Simulation summary

Calculations on a neutral Br interstitial in Sr3AsBr3 (Pm-3m) (28-atom cell) with r²SCAN yield a largest shift of a host atom of 1.605 Å. Calculations on In3P2Sb (C2221) with PET-MAD-S 1.6 (machine-learned potential) yield a bulk modulus of 57 GPa. Calculations on ZnTe(110) surface (13.0 Å film) with GGA-PBEsol yield an ionization potential of 5.14 eV. In the lab, it shows an ionisation energy of 5.76 eV ((110) face). Calculations on LiNaSiH6(110) surface (#216) (10.0 Å film) with r²SCAN yield a shortest distance between two atoms of 1.533 Å. With mBJ, we obtain for a F_O center (site 2 of 3) in ordered Ba0.5Sr0.5HfO3 (#44) (16.7% F) (remark: doubtful) a net spin moment of the cell of 0.219 μB and a largest spin moment on one atom of 0.087 μB. With SevenNet-0 (machine-learned potential), we obtain for brookite TiO2(010) surface (4.6 Å film) a surface energy of 0.54 J/m². In the lab, TiO2 (brookite, Pbca) shows a mean surface energy of 1 J/m² (calorimetry). With GGA-PBEsol, we obtain for M'-TaYO4(010) surface (10.8 Å film) an ionization potential of 7.62 eV. With GGA-PBEsol, we obtain for a 2D slab of Bi3SbSe3Te3 (remark: doubtful) an electron affinity of 4.87 eV. Calculations on MgCu2-type Ni2Sc with optB88-vdW yield a density of states within about 0.4 eV of the Fermi level of 0.819 states/eV per atom. With LDA, we obtain for Al2CS(11-20) surface (#160) (3.4 Å film) a calculated band gap of 0.00 eV. With PBE+D3(BJ), we obtain for HfZrSe3Te (Pm) (remark: doubtful) a density of states within about 0.2 eV of the Fermi level of 0.143 states/eV per atom. Calculations on ordered AlAs0.5Sb0.5(100) surface (#115) (19.1 Å film) with GGA-PBE yield an electron affinity of 4.24 eV.